Simulation summary

Task: estimate the GGA-PBEsol result for intermetallic NbCu2 [P6422, #181] (P = 4.5 GPa).
Answer: density of electronic states g(E) within roughly 0.2 eV on either side of the Fermi level 0.657 states/eV per atom

Q: What does PET-MAD-S 1.6 (machine-learned potential) give for tantalum hafnium niobium germanide (TaHf2NbGe4) [Pmmm, #47] (ε_biax = -1.2% in the (001) plane)?
A: The elastic strain energy is 3.788 meV atom⁻¹ and the mean in-plane stress (negative in compression) is -2.779 GPa.

Q: What does r²SCAN give for C36 Co2Nb (ε_[1-100] = +0.8%, uniaxial)?
A: The volume per atom is 12.4 Å3/atom.
As measured, unstrained Co2Nb (Fd-3m) has a volume of 12.95 Å³/atom (diffraction).

Task: estimate the GGA-PBE result for anatase-type SnO2 [I41/amd].
Answer: wavenumber of the lowest-lying optical phonon at the Brillouin zone centre (negative if imaginary) 140.6 cm⁻¹, relative permittivity εr (electronic contribution, averaged over directions) 4.311 and n∞ (orientational average) 2.076
In experiments on SnO2 (P42/mnm), the electronic permittivity is 4.1 (approximate value). In experiments on SnO2 (rutile, P42/mnm), the refractive index is 2.006.

Task: estimate the GGA-PBEsol result for Ti3PdSi4 [Pm] (-2% biaxial strain in the (001) plane).
Answer: volume per atom 14.4 Å3/atom

Q: What does r²SCAN give for Ag2CO3 [C2/m, #12]?
A: The volume per atom is 12.8 Å3/atom.
Experiment gives Ag2CO3 (P21/m) a volume of 12.57 Å³/atom (diffraction).

Task: estimate the LDA result for CuF8SbSn2 [P4mm, #99].
Answer: effective mass of electrons 2.01 mₑ

Task: estimate the HSE06 result for Cs4P2S5 [Cm, #8].
Answer: calculated energy gap 2.99 eV

Task: estimate the r²SCAN result for europium iron arsenide (EuFe2As2) [I4/mmm, #139].
Answer: net magnetization 2.25 μ_B/atom
In the lab, EuFe2As2 (Fmmm) shows a saturation moment per atom of 1.4 μB (in a saturating field, along c, 2 K, SQUID magnetometry).

Task: estimate the GGA-PBEsol result for cadmium magnesium phosphide (Cd3Mg3P4) [P-42m, #111].
Answer: calculated smallest valence-to-conduction band gap at the same k-point 0.243 eV

Task: estimate the GGA-PBEsol result for sodium lanthanum tin oxide (NaLaSn2O6) [I-42m, #121].
Answer: formation energy per atom -2.20 eV/atom

Q: What does GGA-PBEsol give for AlB2-type HfB2 [P6/mmm] (+1.5% uniaxial strain along [0001])?
A: The calculated energy gap is 0.00 eV.
When unstrained HfB2 (P6/mmm) is measured, the band gap is 0 eV (a metal, no gap).